Sn<sub>16</sub>ICl<sub>8</sub>F<sub>55</sub> in P4mm by r2SCAN+rVV10 → incompressibility 28 GPa
AgFeCl<sub>6</sub> in P2/m by r2SCAN+U+rVV10 → volume 23.7 Å³/atom
RbMg(CO<sub>3</sub>)F in P-62m by r2SCAN → volume 13.2 Å³/atom; vs measured: volume = 13.21 Å³/atom (293 K, diffraction)
Pa<sub>2</sub>O<sub>4</sub>S in Cmmm by HSE06 → theoretical E<sub>g</sub>^dir 2.95 eV
Mn<sub>2</sub>Ni<sub>12</sub>P<sub>7</sub> in P-6 by r2SCAN (remark: the magnetic order is undecided) → largest atomic magnetic moment 4.05 μ_B, saturation magnetization 0.31 T, Fermi-level spin polarization magnitude 22 %
PaUO<sub>4</sub>Cl<sub>2</sub> in P-1 by r2SCAN+rVV10 → enthalpy of formation -3.26 eV/atom
LiOsGe in Pnma by r2SCAN → net spin moment 0.00 Bohr magnetons per atom
Fe<sub>2</sub>CrO<sub>3</sub>F<sub>3</sub> in P-1 by BEEF-vdW → net spin moment 0.00 Bohr magnetons per atom
Sr6SbAsN2 in Fm-3m, no spin by r2SCAN+rVV10 → volume 26.8 Å³/atom
Na<sub>3</sub>Cr<sub>3</sub>TiO<sub>8</sub> in R-3m by r2SCAN+U → volumetric mass density 4.06 g/cc, E<sub>compound</sub> − E<sub>competing</sub> phases 11 meV/atom
NaI·2H<sub>2</sub>O in P-1 by r2SCAN+rVV10 → enthalpy of formation -1.18 eV/atom; vs measured: formation enthalpy = -883.2 kJ/mol for NaI(H2O)2 (298 K)
KOsO<sub>3</sub> in R-3 by r2SCAN → net spin moment 0.60 Bohr magnetons per atom
DyNiB4 in Imma by PBE → shear modulus G 120 GPa, Young modulus 295 GPa
La3FeO5 in Cm by r2SCAN+U → net spin moment 0.00 Bohr magnetons per atom
LaYbAlO<sub>4</sub> in I4mm by r2SCAN → net spin moment 0.00 Bohr magnetons per atom
Sr<sub>2</sub>SnTe<sub>3</sub> in P-3m1 by r2SCAN+rVV10 → net spin moment 0.00 Bohr magnetons per atom
BeMnCl<sub>4</sub> in I-4, element: Mn by PBEsol+U+V (U and V by linear response) → largest atomic magnetic moment from PBEsol+U+V 4.38 μ_B
Rb<sub>2</sub>PdSe<sub>4</sub> in C2/m by r2SCAN+rVV10 → net spin moment 0.00 Bohr magnetons per atom
SrCu3O4 in P4/mmm by r2SCAN → volume 13.3 Å³/atom
LiBe<sub>2</sub>H<sub>5</sub> in P2 by PBE → theoretical E<sub>g</sub> 4.76 eV
CsRbNaP in F-43m by r2SCAN+rVV10 → net spin moment 0.00 Bohr magnetons per atom
BeCr3O6 in Pmn21 by r2SCAN+U → net spin moment 0.80 Bohr magnetons per atom
SrYFeO4 in P4/nmm by r2SCAN+U → volumetric mass density 5.45 g/cc, E<sub>compound</sub> − E<sub>competing</sub> phases 55 meV/atom
CaCrO<sub>3</sub> in Pnma, double counting: following, kelvin: 600 by PBEsol+DMFT at 600 K, paramagnetic → E<sub>g</sub> (DMFT, paramagnetic) 0.0 eV, m*/m<sub>DFT</sub> from DMFT 3.4, Sommerfeld constant per formula unit calculated within DMFT 35.9 mJ/(mol K²), largest persistent on-site moment along one axis in the paramagnetic DMFT solution 1.8 μ_B, max. local √⟨m_z²⟩ (DMFT) 2.30 μ_B
RbSiBO<sub>4</sub> in P6<sub>3</sub> by PBE → theoretical E<sub>g</sub>^dir 5.45 eV
CsCdP in P-6m2 by r2SCAN → theoretical E<sub>g</sub>^dir 0.69 eV
Ba<sub>2</sub>LuNbO<sub>6</sub> in I4/m by r2SCANh → theoretical E<sub>g</sub>^dir 4.41 eV, volumetric mass density 7.23 g/cc, E<sub>compound</sub> − E<sub>competing</sub> phases -89 meV/atom
Ba3Sn2O5(OH)4 in C2/m by r2SCAN+rVV10 → net spin moment 0.00 Bohr magnetons per atom
Fe<sub>9</sub>Si in Cmmm by PBE → net spin moment 1.82 Bohr magnetons per atom
Au<sub>2</sub>Al in Pnma by r2SCAN → volume 16.5 Å³/atom
NbI3Br in C2/m by r2SCAN+rVV10 → volumetric mass density 5.27 g/cc, E<sub>compound</sub> − E<sub>competing</sub> phases 6 meV/atom, cohesive energy per atom 3.22 eV/atom
NaCl-type tin telluride by HSE06 → theoretical E<sub>g</sub>^dir 0.18 eV; vs measured: band gap = 0.3 eV (NaCl type)